DFT results

crystal & space group & case & functional & remark & result & experimental value \\
\hline
cubic Ta6Ni16Si7 & #225 & - & DFT (r2SCAN) & doubtful: it includes the strain energy of another functional's geometry & formation energy from the elements -0.62 eV/atom & - \\
trigonal InGa2N3 & #156 & silicon substituting for gallium (site 1 of 4), 1 in 12 & DFT-PBEsol & - & length of lattice vector a 3.285 Å; length of lattice vector c 16.25 Å; average distance from the impurity site to the 4 nearest atoms 1.807 Å; relative change in mean atomic volume -0.249 % & - \\
tetragonal In2AlSb3 & #119 & (100) surface plane, 6.9 Å film & HSE06@PBE & - & conduction band minimum below the vacuum level 4.29 eV & - \\
monoclinic Hg6Si2O7 & #12 & sheet, 2 layers & PBE+D3(BJ) & - & ionisation energy 5.80 eV & - \\
TiZrTe4 & P2/m & sheet, 1 layer & DFT (LDA) & doubtful: the k-mesh, or the interpolation on it, may be too coarse & average DOS within approximately ±0.2 eV of the Fermi level 0.332 states/eV per atom & - \\
monoclinic TiVSi4 & #11 & molybdenum substituting for vanadium, 1 in 4 & DFT-PBEsol & doubtful: it includes the strain energy of another functional's geometry & ΔE_sub 0.51 eV & - \\
orthorhombic Ni2PClBr2 & #25 & sheet, 1 layer & PBE+D3(BJ) & doubtful & cleavage energy Ecl 0.30 J/m2 & - \\
rhombohedral antimony arsenide & #160 & - & AM05 & - & highest Γ-point phonon frequency of the simulation cell 202.4 cm⁻¹ & - \\
In2GaAs2Sb & P3m1 & neutral In vacancy (site 4 of 4), 36-atom cell, from the pure elements & MACE-MPA-0 (machine-learned potential) & - & formation energy E_f 1.08 eV & - \\
Pt2GeSi & P21/m & (010) surface, 5.5 Å film & DFT-PBEsol & - & average nearest-neighbor distance 2.409 Å; height difference between the highest and lowest nuclei in the film 3.819 Å; minimum interatomic distance 2.361 Å & - \\
gamma-indium monoselenide & #160 & sheet, 1 layer & DFT (LDA) & - & conduction band minimum below the vacuum level 4.75 eV & InSe (layered, R3m): electron affinity = 4.45 eV (few layers) \\
rhombohedral MgScAlO4 & #160 & neutral interstitial scandium, under +0.5% of biaxial strain in the (0001) plane (on the ordered crystal's own axes), 28-atom cell & DFT-PBE & - & calculated widest band gap in the vicinity of the Fermi level 3.972 eV; calculated E_gap (HOMO-LUMO) 0.000 eV & - \\